Simulation summary

β-dimolybdenum nitride, biaxial ε∥ = +1%, (001) plane by DFT-PBEsol → V/N 11.9 Å³/atom [experiment: unstrained Mo2N (I41/amd): volume 11.76 Å³/atom (diffraction)]
ordered GaP0.5As0.5 (Cm, No. 8) by PET-MAD-S 1.6 (machine-learned potential) → V/N 21.5 Å³/atom